Computed values

Compound  Symmetry  Case  Functional  Remark  Atomic volume [Å3/atom]  experiment
monoclinic Ca<sub>2</sub>HfSnO<sub>6</sub>  C2/m  -  DFT (r2SCAN)  -  13  -
CdZnSi2As4  I-4  +2% biaxial strain in the (100) plane  PET-MAD-S 1.6 (machine-learned potential)  -  23  -
monoclinic Sb<sub>4</sub>S<sub>5</sub>  P2<sub>1</sub>  -  rVV10  -  29  -
tetragonal Ba<sub>2</sub>Y<sub>2</sub>LiAg<sub>3</sub>  I4mm  -1% uniaxial strain along [001]  DFT (r2SCAN)  -  29  -
tetragonal Sr<sub>2</sub>Sc<sub>2</sub>Si<sub>2</sub>O  I4/mmm  -  SevenNet-l3i5 (machine-learned potential)  -  22  -
InB3N4  P-43m  at 6 GPa  LAK  -  8  -
trigonal B<sub>2</sub>NP  P3m1  -  HSEsol  -  9  -
hexagonal La<sub>2</sub>GaAl<sub>2</sub>Ge  P-6m2  +0.5% biaxial strain in the (0001) plane  rev-vdW-DF2  -  24  -
trigonal CsRb<sub>2</sub>At<sub>3</sub>  P-3m1  +1% biaxial strain in the (0001) plane  AM05  -  59  -
orthorhombic Ba<sub>2</sub>PdO<sub>3</sub>  Immm  -  DFT (r2SCAN)  -  18  volume = 17.39 Å³/atom (diffraction)
rhombohedral Ba<sub>2</sub>PdGa  R3m  -  SevenNet-l3i5 (machine-learned potential)  -  41  -
Nb2WCN2  Pm  -  PET-MAD-S 1.6 (machine-learned potential)  -  11  -
Zr3TiN  Pm-3m  -  HSEsol+SOC  -  18  -
trigonal TaNb<sub>3</sub>CN<sub>3</sub>  P3m1  -  DFT (PBEsol)  -  13  -
orthorhombic SrCaZnBi<sub>2</sub>  Cmc2<sub>1</sub>  -  r²SCAN+D3(BJ)-ATM  -  31  -
PbHgS2  P3m1  -  rev-vdW-DF2  -  31  -
orthorhombic BiInSb<sub>2</sub>Te<sub>6</sub>  Imm2  -  DFT (PBEsol)  -  31  -
rhombohedral Cd<sub>2</sub>Hg<sub>3</sub>SSe<sub>4</sub>  R3m  -  Stillinger-Weber (force field)  -  27  -
monoclinic Hg<sub>2</sub>MnZnS<sub>2</sub>Se<sub>2</sub>  Cm  -  hybrid DFT (HSE06)  not the ground state  25  -
monoclinic AsSeCl  P2<sub>1</sub>/m  -  r²SCAN+D3(BJ)  -  25  -
ε-indium monoselenide  -  +0.8% uniaxial strain along [0001]  rVV10  -  31  -
monoclinic CsRbThSnS<sub>4</sub>  P2/m  -  DFT (r2SCAN)  -  31  -
γ′-Pt<sub>3</sub>Al  -  +0.8% biaxial strain in the (110) plane  HISS+SOC  -  15  -
AgAu2TeSe3Br  Cm  -  hybrid DFT (HSE06)  doubtful: it relaxed to a cell whose proportions differ from the given one's by over 8%  30  -
CaZnOSe  P63mc  -  PBEsol+D3  -  18  -
monoclinic Ga<sub>2</sub>GeTe<sub>4</sub>  C2/m  -  HSE12s  doubtful: this method may have relaxed the cell to another structure than the given one  31  -
KYRuH6  F-43m  -  PBE0  -  11  -
Ti2WNi  Fm-3m  +0.5% uniaxial strain along [001]  MACE-MPA-0 (machine-learned potential)  -  15  -
Co2RhNi3Mg6  Immm  -1% biaxial strain in the (001) plane  r²SCAN+SOC  -  14  -
tetragonal FePt<sub>2</sub>Cd  P4/mmm  -  SOGGA  -  15  -
RbLiSnCl6  P312  +0.8% biaxial strain in the (0001) plane  PET-OMat-S+D3(BJ) (machine-learned potential)  -  29  -
orthorhombic BaPtGaSn<sub>2</sub>  Fmm2  -  PET-OMat-S (machine-learned potential)  -  26  -